[PET-OMat-S (machine-learned potential)] Ti8SiC3 (R-3m, rhombohedral): volume = 14.8 Å³/atom
[r2SCAN] Al3Ga4P2As5 (Imm2, orthorhombic), under 1 GPa: volume = 21.8 Å³/atom
[r2SCAN] aluminum titanium oxide (Al2Ti2O7) (C2/c, monoclinic), uniaxially strained by +1.5% along [001]: volume = 12.0 Å³/atom
[PBEsol] intermetallic IrPtCu2Al2 (Fmm2, orthorhombic): volume = 14.1 Å³/atom
[PBEsol] Zn3P2O8 (P-1), -2.25% uniaxial strain along [010]: volume = 11.2 Å³/atom; vs experiment: unstrained Zn3P2O8 (C2/c): volume 12.80 Å³/atom (diffraction)
[CHGNet 0.3.0+D3(BJ) (machine-learned potential)] C10H2I2O2S2 (P21/c, monoclinic), under 6 GPa: volume = 11.8 Å³/atom; vs experiment: C10H2I2O2S2 (P21/c) at ambient pressure: volume 16.37 Å³/atom (93 K, diffraction)
[LDA] intermetallic CrCoFe6 (I4/mmm, tetragonal) (remark: doubtful): volume = 10.5 Å³/atom
[HSE06] CaPdP (Pmc21): volume = 19.8 Å³/atom
[r2SCAN] HgCd4Se2Te3 (R3m, rhombohedral), under 1 GPa: volume = 32.0 Å³/atom
[PBEsol] Au2BiSe (R-3m): volume = 22.3 Å³/atom
[PBEsol] ordered NbMo2.5W2.5 (P2/c, monoclinic): volume = 15.8 Å³/atom
[PET-OMAD-S (machine-learned potential)] aluminum gallium oxide (AlGaO3) (C2/c, monoclinic), +0.8% equibiaxial strain in (001): volume = 10.0 Å³/atom
[r2SCAN] platinum tin antimonide (Pt5SnSb) (P4/mmm, tetragonal), under 6 GPa: volume = 17.1 Å³/atom
[HISS] W3C2 (Cmcm): volume = 11.2 Å³/atom
[PBEsol] intermetallic Ru3Pt (Imm2, orthorhombic): volume = 13.7 Å³/atom
[PET-OMat-S (machine-learned potential)] potassium scandium indium oxide (K2ScInO4) (P-6m2, hexagonal), +2% equibiaxial strain in (0001): volume = 15.0 Å³/atom
[r2SCAN] Au2Pd10SeS (I4/mmm, tetragonal), uniaxially strained by +2% along [001]: volume = 16.1 Å³/atom
[PBEsol] Sc4SSe5 (C2/m): volume = 22.8 Å³/atom
[vdW-DF-cx] intermetallic ScPt2Zn (P4/mmm, tetragonal): volume = 15.7 Å³/atom
[PBEsol] yttrium bismuth telluride (Y4BiTe3) (Cmmm, orthorhombic): volume = 28.7 Å³/atom
[PBEsol] ordered Zr0.75Ti0.25Se2 (Cmmm, orthorhombic), uniaxially strained by +3% along [010]: volume = 25.5 Å³/atom
[PBEsol] SrCu3Ge4O12 (Im-3), -1% biaxial strain in the (001) plane: volume = 9.6 Å³/atom
[r2SCAN+D3(BJ)] aluminum niobium fluoride (AlNbF8) (Amm2, orthorhombic) (remark: doubtful: two programs disagree under rev-vdW-DF2): volume = 12.9 Å³/atom
[PBEsol] intermetallic CrCo2 (Cm, monoclinic), under 8 GPa: volume = 10.0 Å³/atom